zinc-blende ZnS (F-43m) was studied in an optimally tuned hybrid with spin-orbit coupling, where its theoretical band gap equals 3.86 eV. Experimentally, ZnS (F-43m) has a band gap of 3.7 eV (295 K, optical transmission).
WRu7 (P-6m2) was studied in r2SCAN, where its theoretical band gap equals 0.00 eV.
Within HSEsol, HgMgTe2 (No. 160) is found to have a theoretical band gap of 0.98 eV.
SrY2O4 (strontium yttrate) (No. 63) was studied in HSE06, where its theoretical band gap equals 4.70 eV. In the lab, SrY2O4 (Pnma) shows a band gap of 6.1 eV (vacuum-ultraviolet reflectance).
Within HSE06, PbAl2O4 (lead aluminate) (No. 40) is found to have a theoretical band gap of 5.26 eV.
GeSiTe3 (No. 2) was studied in HSE06, where its theoretical band gap equals 1.58 eV.
Sc3BO6 (No. 36) was studied in HSE06, where its theoretical band gap equals 5.63 eV.
Within G0W0 with spin-orbit coupling, InBiTe (No. 62) is found to have a theoretical band gap of 0.51 eV.
La4As2O9 (No. 1) was studied in r2SCANh, where its theoretical band gap equals 3.94 eV.
Rh2Cr2N (No. 123) was studied in r2SCAN, where its theoretical band gap equals 0.00 eV.
Zn4MgTe5 (No. 82) was studied in HSE06, where its theoretical band gap equals 2.42 eV.
delafossite CuLaO2 (No. 166) was studied in DD-r2SCANH with spin-orbit coupling, where its theoretical band gap equals 4.48 eV.